{"compound": "SnGeSeTe", "space_group": "R3m, rhombohedral", "method": "PET-OMAD-S (machine-learned potential)", "remark": "without LO-TO splitting", "maximum zone-center phonon frequency (no LO-TO splitting) [1/cm]": 164}
{"compound": "InGa3PBi3", "space_group": "Amm2", "method": "PBEsol", "remark": "without LO-TO splitting", "maximum zone-center phonon frequency (no LO-TO splitting) [1/cm]": 273}
{"compound": "Ca3YLu2Ni6", "space_group": "Cmmm, orthorhombic", "method": "PBEsol", "remark": "without LO-TO splitting", "maximum zone-center phonon frequency (no LO-TO splitting) [1/cm]": 214}
{"compound": "CdHgTe2", "space_group": "R3m, rhombohedral", "method": "r2SCAN", "remark": "without LO-TO splitting", "maximum zone-center phonon frequency (no LO-TO splitting) [1/cm]": 148}
{"compound": "B19 nitinol", "method": "PBEsol", "remark": "doubtful: it relaxed to a cell whose proportions differ from the given one's by over 8%; without LO-TO splitting", "maximum zone-center phonon frequency (no LO-TO splitting) [1/cm]": 265}
{"compound": "InGaB2Sb4", "space_group": "Amm2, orthorhombic", "method": "PET-MAD-S 1.6 (machine-learned potential)", "remark": "without LO-TO splitting", "maximum zone-center phonon frequency (no LO-TO splitting) [1/cm]": 524}
{"compound": "MgCdSnS3", "space_group": "P3m1, trigonal", "system": "(11-20) plane strained biaxially by +1%", "method": "HSE06", "remark": "without LO-TO splitting", "maximum zone-center phonon frequency (no LO-TO splitting) [1/cm]": 298}
{"compound": "Sr2Cu2Zn", "space_group": "Immm, orthorhombic", "method": "PET-OMAD-S (machine-learned potential)", "remark": "without LO-TO splitting", "maximum zone-center phonon frequency (no LO-TO splitting) [1/cm]": 211}
{"compound": "Bi4Te4SeS", "space_group": "P2/m, monoclinic", "system": "lattice fixed to that of Sn4Te4SeS", "method": "LDA", "remark": "without LO-TO splitting", "maximum zone-center phonon frequency (no LO-TO splitting) [1/cm]": 198}
{"compound": "Y2SiS", "space_group": "P4/mmm, tetragonal", "method": "HSE06", "remark": "without LO-TO splitting", "maximum zone-center phonon frequency (no LO-TO splitting) [1/cm]": 311}
{"compound": "AgYS2", "space_group": "I4_1/amd, tetragonal", "method": "r²SCAN+D3(BJ)", "remark": "without LO-TO splitting", "maximum zone-center phonon frequency (no LO-TO splitting) [1/cm]": 299}
{"compound": "SrPdAg4", "space_group": "P-6m2, hexagonal", "system": "(10-10) biaxial strain, ε_∥ = -3%, ε_⊥ = 0", "method": "r2SCAN", "remark": "without LO-TO splitting", "maximum zone-center phonon frequency (no LO-TO splitting) [1/cm]": 232}
{"compound": "Pd2AuZn3", "space_group": "P4/mmm, tetragonal", "system": "at 5 GPa", "method": "r2SCAN", "remark": "without LO-TO splitting", "maximum zone-center phonon frequency (no LO-TO splitting) [1/cm]": 212}
{"compound": "Cd5Se4Te", "space_group": "R3m", "method": "PBEsol", "remark": "without LO-TO splitting", "maximum zone-center phonon frequency (no LO-TO splitting) [1/cm]": 193}
{"compound": "MgTa2C", "space_group": "R-3m, rhombohedral", "method": "PET-OMAD-S (machine-learned potential)", "remark": "without LO-TO splitting", "maximum zone-center phonon frequency (no LO-TO splitting) [1/cm]": 720}
{"compound": "tetragonal YC2", "space_group": "I4/mmm", "system": "-2% biaxial strain in the (001) plane", "method": "r2SCAN", "remark": "without LO-TO splitting", "maximum zone-center phonon frequency (no LO-TO splitting) [1/cm]": 1672}
{"compound": "ZrTaNbRu3", "space_group": "P4mm", "method": "MACE-MPA-0 (machine-learned potential)", "remark": "without LO-TO splitting", "maximum zone-center phonon frequency (no LO-TO splitting) [1/cm]": 189}
{"compound": "KBaSeBr", "space_group": "P4/mmm, tetragonal", "method": "PBEsol", "remark": "without LO-TO splitting", "maximum zone-center phonon frequency (no LO-TO splitting) [1/cm]": 128}
{"compound": "lithium oxide (Li2O)", "space_group": "Pnma, orthorhombic", "system": "-0.8% uniaxial strain parallel to [100]", "expt.": "unstrained Li2O (antifluorite, Fm-3m): highest zone-centre phonon = 520 cm⁻¹ (powder, Raman spectroscopy)", "method": "PBEsol", "remark": "without LO-TO splitting", "maximum zone-center phonon frequency (no LO-TO splitting) [1/cm]": 671}
{"compound": "In3AlP3As", "space_group": "R3m", "method": "PBEsol", "remark": "without LO-TO splitting", "maximum zone-center phonon frequency (no LO-TO splitting) [1/cm]": 389}
{"compound": "Ga2TeSe", "space_group": "P-6m2", "method": "HSE06+D3", "remark": "without LO-TO splitting", "maximum zone-center phonon frequency (no LO-TO splitting) [1/cm]": 300}
{"compound": "B2 NiMn", "space_group": "Pm-3m", "system": "+1.6% uniaxial strain along [110]", "method": "HSEsol", "remark": "without LO-TO splitting", "maximum zone-center phonon frequency (no LO-TO splitting) [1/cm]": 270}
{"compound": "NbTaMo4", "space_group": "Cmmm, orthorhombic", "method": "r2SCAN", "remark": "without LO-TO splitting", "maximum zone-center phonon frequency (no LO-TO splitting) [1/cm]": 275}
{"compound": "FrRbTiCl6", "space_group": "F-43m, cubic", "method": "PET-MAD-S 1.6 (machine-learned potential)", "remark": "without LO-TO splitting", "maximum zone-center phonon frequency (no LO-TO splitting) [1/cm]": 324}